First-principles data

Calculations on the Mn-Co-Rh-Ga compound MnCoRhGa (F-43m, cubic) with DFT-r2SCAN yield a net moment of 0.00 μB/atom. When MnCoRhGa (alloy, Fm-3m) is measured, the saturation moment per atom is 0.8475 μB (5 K, SQUID magnetometry).
Calculations on Ti4Mn (I4/m) with DFT-r2SCAN yield a net moment of 0.00 μB/atom.
With DFT-r2SCAN, we obtain for Gd5As2O10F (P1, triclinic) a net moment of 0.00 μB/atom.
Calculations on the silver vanadium oxide Ag7V18O48 (P1, triclinic) with r²SCAN+U yield a net moment of 0.01 μB/atom.
Calculations on the rubidium plutonium tantalum oxide Rb2PuTa2O7 (I4/mmm, tetragonal) with r²SCAN+U yield a net moment of 0.45 μB/atom.
With DFT-r2SCAN, we obtain for the potassium lithium zinc fluoride KLi4Zn3F12 (Im-3, cubic) a net moment of 0.05 μB/atom.
Calculations on the Cr-Rh-Ir compound Cr4Rh5Ir4 (I4/m, tetragonal) with DFT-r2SCAN yield a net moment of 0.00 μB/atom.
With DFT-r2SCAN, we obtain for ZrCo5 (P6/mmm) a net moment of 1.24 μB/atom.
Calculations on α-FeMoO4 (C2/m) with r²SCAN+U yield a net moment of 0.00 μB/atom.
Calculations on the hafnium titanium indium carbide HfTi2InC (P4/mmm, tetragonal) with DFT-r2SCAN yield a net moment of 0.09 μB/atom.
Calculations on the yttrium bismuth antimonide Y5Bi2Sb2 (Cmce, orthorhombic) with r²SCAN+rVV10 yield a net moment of 0.28 μB/atom.
Calculations on the barium cerium copper telluride BaCeCuTe3 (Cmcm, orthorhombic) with r²SCAN+rVV10 yield a net moment of 0.00 μB/atom.
Calculations on CoZn5 (Cm) with DFT-r2SCAN yield a net moment of 0.00 μB/atom.
With DFT-r2SCAN, we obtain for the strontium tantalum sulfide SrTaS3 (Pnma, orthorhombic) a net moment of 0.00 μB/atom.
Calculations on the titanium vanadium nitride Ti7VN8 (Fm-3m, cubic) with DFT-r2SCAN yield a net moment of 0.07 μB/atom.
Calculations on the lithium barium plutonium oxide Li2Ba2PuO6 (R-3m, rhombohedral) with r²SCAN+U yield a net moment of 0.00 μB/atom.